{"formula": "CASN", "sg": "P21, no. 4", "xc": "HSEsol", "V/N [Å³ per atom]": 11.5}
{"formula": "Au2GeSSe2", "sg": "Imm2, no. 44", "xc": "HSEsol", "V/N [Å³ per atom]": 23.2}
{"formula": "TaTiMg", "sg": "P4/nmm, no. 129", "xc": "SG4", "V/N [Å³ per atom]": 18.9}
{"formula": "LaKCs2I6", "sg": "Fm-3m, no. 225", "xc": "rev-vdW-DF2", "V/N [Å³ per atom]": 52.4}
{"formula": "Ti2Sr2Ba2Se5S3", "sg": "P1, no. 1", "xc": "r²SCAN+SOC", "V/N [Å³ per atom]": 29.6}
{"formula": "PtS2", "sg": "R-3m", "case": "-3.6% biaxial strain in the (0001) plane", "xc": "rev-vdW-DF2", "V/N [Å³ per atom]": 18.8, "measured": "unstrained PtS2 (P-3m1): volume 18.26 Å³/atom (diffraction)"}
{"formula": "SnHfO4", "sg": "Cmmm, no. 65", "case": "at 6 gigapascals", "xc": "r2SCAN meta-GGA", "V/N [Å³ per atom]": 12.0}
{"formula": "magnesite (magnesium carbonate)", "case": "at 15 gigapascals", "xc": "r²SCAN+D4", "V/N [Å³ per atom]": 8.3, "measured": "MgCO3 (R-3c) at ambient pressure: volume 9.29 Å³/atom (diffraction)"}
{"formula": "LaKSe2", "sg": "R-3m, no. 166", "xc": "DFT (PBEsol)", "V/N [Å³ per atom]": 31.4}
{"formula": "HfSiC2", "sg": "P63mc", "xc": "PET-OMat-S (machine-learned potential)", "V/N [Å³ per atom]": 13.4}
{"formula": "Ru2ZrHfAs2", "sg": "P-4m2, no. 115", "xc": "r2SCAN meta-GGA", "V/N [Å³ per atom]": 18.6}
{"formula": "Ba2FeLi", "sg": "R3m", "xc": "HSE06 hybrid DFT", "remark": "not the ground state", "V/N [Å³ per atom]": 44.1}